Computed values

## Zr3TeSeS4, two-dimensional structure
rSCAN results
conduction band minimum below the vacuum level: 5.2 eV

## In6S7 (space group P21/m), +1.6% uniaxial deformation along [010]
r2SCAN results
volume: 24 Å³ per atom
experiment: unstrained In6S7 (P21/m): volume 22.86 Å³/atom (diffraction)

## Mg2SnTe3 (space group P-3m1)
PBEsol results
ΔEf: -0.6 eV per atom

## Sr3Mg2P4 (space group C2/m), +2% biaxial strain in the (100) plane, other dimensions held
vdW-DF2 results
energy relative to the unstrained structure: 6.751 meV atom⁻¹
avg. in-plane stress (+ = tension): 2.048 GPa

## MgCd5S5Se (space group P3m1)
HSE06 results
calculated minimum direct band gap: 1.916 eV

## Au4Ag3In3Sn2 (space group R3m)
HSE06 results
density of states N(E) averaged over approximately EF ± 0.4 eV: 0.300 states/eV per atom

## Fe2PdPt6 (space group C2/m)
SevenNet-0 (machine-learned potential) results
lowest zone-center optical phonon frequency (negative if imaginary): 48.16 cm^-1

## LaAlP2O6 (space group R-3m)
PBEsol results
remark: doubtful
me*: 6.48 mₑ

## BaMg2P2 (space group I4/mmm)
LMBJ results
calculated minimum direct band gap: 1.865 eV

## CaCu3O4 (space group Cmmm), -0.5% uniaxial deformation along [010]
PBEsol+DMFT results
maximum long-time d-shell magnetic moment in the paramagnetic phase: 0.470 μB
largest equal-time local magnetic moment of any d shell: 0.911 μB
quasiparticle mass enhancement 1/Z: 3.596

## LaPd5 (space group F-43m)
HSE06 results
lowest zone-center optical phonon frequency (negative if imaginary): 42.06 cm^-1

## PtWTe4 (space group R-3m)
OFR2 results
remark: doubtful: it includes the strain energy of another functional's geometry
ΔEf: -0.1 eV per atom

## CuSiO3 (space group Pmma), -0.8% isotropic strain within the (001) plane
rev-vdW-DF2 results
remark: not the ground state
volume: 12 Å³ per atom
experiment: unstrained CuSiO3 (R-3): volume 15.50 Å³/atom (diffraction)

## Ru12AlSi3 (space group P4/mmm)
PBEsol results
density of states N(E) averaged over approximately EF ± 0.4 eV: 1.419 states/eV per atom

## Ni5IrGe3 (space group Amm2)
HSE06 results
volume: 12 Å³ per atom

## MoRu3 (space group Pmm2)
SCAN results
density of states N(E) averaged over approximately EF ± 0.2 eV: 0.859 states/eV per atom
average Fermi velocity: 4.715 10⁵ m/s

## Rb3ReH6 (space group Fm-3m)
r²SCAN+SOC results
density of states N(E) averaged over approximately EF ± 0.2 eV: 0.317 states/eV per atom
largest single-site spin moment (m_max): 1.815 μB
max. abs. orbital moment on a single atom: 0.554 μB

## TiNi4Al5 (space group P4/mmm), -2% isotropic strain within the (001) plane
MEAM (force field) results
remark: doubtful: it relaxed to a cell whose proportions differ from the given one's by over 8%
volume: 13 Å³ per atom

## FePt4Zn (space group P4/mmm), -3% isotropic strain within the (001) plane
PET-OMat-S (machine-learned potential) results
volume: 14 Å³ per atom

## 21H-SiC, -2% isotropic strain within the (0001) plane
SevenNet-0 (machine-learned potential) results
volume: 10 Å³ per atom
experiment: unstrained SiC (27-layer polytype, R3m): volume 10.34 Å³/atom (diffraction)

## CoNi2Ag3Al6 (space group Pm)
PBEsol+DMFT results
maximum long-time d-shell magnetic moment in the paramagnetic phase: 0.275 μB
largest equal-time local magnetic moment of any d shell: 1.339 μB
quasiparticle mass enhancement 1/Z: 1.275

## CoPt2Cu3 (space group Pmmm), biaxially strained by +1.5% in the (001) plane, cell otherwise fixed
r²SCAN-L results
density of states N(E) averaged over approximately EF ± 0.2 eV: 0.572 states/eV per atom
spin polarisation of the electronic states near the Fermi level: -36.82 %
largest single-site spin moment (m_max): 1.962 μB

## La2ScAlSe6 (space group Fm-3m)
r2SCAN results
volume: 25 Å³ per atom

## rock-salt CaO (space group Fm-3m), -3.6% biaxial strain in the (110) plane
r2SCAN results
calculated band gap Eg: 4.0 eV
experiment: unstrained CaO (Fm-3m): band gap 6.9 eV (direct, optical)